[PBE] SiHfCN (#123): calculated bandgap = 0.00 eV
[PBE0@PBE] Ga2TeSe (P-6m2), at 4 GPa (remark: doubtful: the step to a band edge, which was taken from another method's bands, may not hold here): calculated bandgap = 1.37 eV [observed: GaTe0.5Se0.5 (alloy, monoclinic, C2/m): band gap 1.8 eV (nanostructure, photoluminescence)]
[PBE+D3(BJ)] Bi4SSe3I4 (Pm): calculated bandgap = 1.46 eV
[r2SCAN] ordered Sn1.5Si1.5N4 (#146): calculated bandgap = 1.93 eV